DFT results

rhombohedral RbSbF6 (R-3) / DFT-r2SCAN (remark: without LO-TO splitting) / maximum zone-center phonon frequency (no LO-TO splitting): 638 cm⁻¹
tetragonal InGa2Al2As5 (I-4m2), +3% biaxial strain in the (001) plane / r2SCAN+D3(BJ) / CBM effective mass: 0.07 m_0
VO2(B) (C2/m), +5.4% shear strain between [010] and [001] / DFT-PBE / mean density of states in a window of roughly ±0.4 eV centred on EF: 0.385 states/eV per atom / degree of spin polarisation around EF: 95.13 % / maximum local spin moment: 1.273 μ_B
delta-WN (P-6m2) / PET-OMAD-S (machine-learned potential) / V/N: 10.1 Å³ per atom; vs experiment: volume 10.23 Å³/atom (diffraction)
monoclinic Cd2SnSiN4 (Pc) / HSE06@PBE / calculated band gap: 1.62 eV
orthorhombic GaAlAsSb (Pmm2) / DFT-PBEsol / Voigt–Reuss–Hill shear modulus: 34.16 GPa / polycrystalline Young's modulus (Hill): 86.16 GPa
monoclinic La2NiSnO6 (P2_1/c) / r2SCANh / net magnetization: 0.20 μB per atom
SnSiGe2 (P-4m2) / DFT-r2SCAN / lattice parameter along the a axis: 4.108 Å / lattice parameter c: 5.863 Å / crystal density: 4.901 g/cc / average nearest-neighbor distance ⟨dNN⟩: 2.485 Å